[GGA-PBEsol] RhAl5 (#38), uniaxial strain ε = +3% along [010]: mean atomic volume = 15 Å^3/atom
[GGA-PBE] MgHg3S3Se (#6), under biaxial strain of -1% in the (001) plane: strain energy = 1.223 meV per atom, mean in-plane normal stress in the tension-positive convention = -0.705 GPa
[GGA-PBE] Ca2V2O5 (Pbam), +2.4% uniaxial strain along [100] (remark: not the ground state): maximum first-shell bond length around oxygen = 1.971 Å, mean ε_trans = -0.723 %
[GGA-PBE] PbSrSn2O6 (#123): calculated E_gap = 1.1 eV
[r²SCAN] forsterite (Mg2SiO4) (Pnma), +1.5% uniaxial strain along [100]: unit cell dimension a = 10.31 Å, b lattice parameter = 5.939 Å, unit-cell parameter c = 4.737 Å, mass density = 3.220 g/cm3, mean nearest-neighbour (NN) spacing = 1.757 Å, minimum distance from Mg to its nearest neighbors = 2.060 Å; vs lab value: Mg2SiO4 (olivine, Pnma): a = 4.756, b = 10.198, c = 5.983 Å (single crystal, 300 K, single-crystal X-ray diffraction, on the paper's own axes); unstrained Mg2SiO4 (forsterite, Pnma): density 3.22 g/cm³ (theoretical density)
[SevenNet-0 (machine-learned potential)] CaAgAs (#194), lattice fixed to that of CaAuAs: modulus of rigidity (Hill average) = 16.19 GPa, Young's modulus E in the Hill approximation = 43.72 GPa, elastic stiffness constant C11 = 105.1 GPa, elastic stiffness constant C12 = 78.15 GPa, elastic stiffness constant C13 = 24.65 GPa, elastic stiffness constant C33 = 45.93 GPa
[PBE+D3(BJ)] W2Mo2S3Te5 (Pm), -1.5% uniaxial strain along [100]: strain energy = 2.570 meV per atom, tension-positive uniaxial stress = -2.415 GPa
[HSE06@PBE] aluminium antimonide: calculated E_gap = 1.8 eV; vs lab value: band gap 1.6 eV (sphalerite, 298 K)
[GGA-PBEsol] ZrTiO4 (P-4m2), at 12 GPa: unit cell dimension a = 3.434 Å, unit-cell parameter c = 5.000 Å, mass density = 5.721 g/cm3, mean nearest-neighbour (NN) spacing = 1.977 Å, minimum distance from Zr to its nearest neighbors = 2.007 Å, maximum first-shell bond length around zirconium = 2.007 Å; vs lab value: ZrTiO4 (orthorhombic, Pbcn) at ambient pressure: density 5.15 g/cm³ (theoretical density from unit cell)
[GFN1-xTB (tight binding)] ordered Ge0.25Si0.75 (#5), under biaxial strain of -3% in the (001) plane (remark: doubtful: the gap is so narrow that the bands may be crossed or inverted): calculated smallest valence-to-conduction band gap at the same k-point = 0.172 eV
[PET-MAD-S 1.6 (machine-learned potential)] Cs3ClBr2 (#187) (remark: without LO-TO splitting): highest Γ-point phonon frequency = 129 1/cm
[optB86b-vdW] InGa2AsSb2 (#119), uniaxial strain ∥ [100]: +1%, transverse dimensions constant: calculated E_gap = 0.0 eV
[DFT-LDA] cadmium(II) telluride: conduction-band effective mass = 0.05 m0; vs lab value: electron mass 0.093 m_e (conduction band edge)
[r²SCAN] RbAu3BrICl2 (#123): electronic density of states near the Fermi level (within about 0.2 eV) = 0.205 states/eV per atom
[GFN1-xTB (tight binding)] zinc-blende Si0.5Ge0.5 (#216): mean atomic volume = 23 Å^3/atom
[GW (G₀W₀@PBEsol)] GaBP2 (P3m1), +2% biaxial strain in the (0001) plane, other dimensions held: calculated E_gap = 1.2 eV
[DFT-LDA] α-germanium(II) sulfide: calculated E_gap = 0.6 eV; vs lab value: band gap 1.65 eV (orthorhombic, direct)
[DFT-LDA] CaCd (#221), lattice fixed to that of SrCd: electronic density of states near the Fermi level (within about 0.2 eV) = 0.801 states/eV per atom, mean Fermi velocity ⟨v_F⟩ = 6.158 10⁵ m/s
[GGA-PBEsol] delafossite copper(I) aluminate (#166), under biaxial strain of -0.8% in the (0001) plane: strain energy = 1.568 meV per atom, mean in-plane normal stress in the tension-positive convention = -2.866 GPa
[DFT-LDA] ordered Hf0.25Zr0.75O2 (#6), under biaxial strain of -1.2% in the (001) plane: calculated smallest valence-to-conduction band gap at the same k-point = 4.327 eV
[GGA-PBEsol] W2MoO9 (#65), under biaxial strain of -2% in the (001) plane: mean atomic volume = 14 Å^3/atom
[DFT-LDA] CuGaO2 (I4mm), at 8 GPa: mean Fermi velocity ⟨v_F⟩ = 5.034 10⁵ m/s
[PET-MAD-S 1.6 (machine-learned potential)] YSc4N5 (#87): incompressibility = 180 GPa
[GGA-PBEsol] Sr2TiZrO6 (#123), at p = 6 GPa: mean atomic volume = 12 Å^3/atom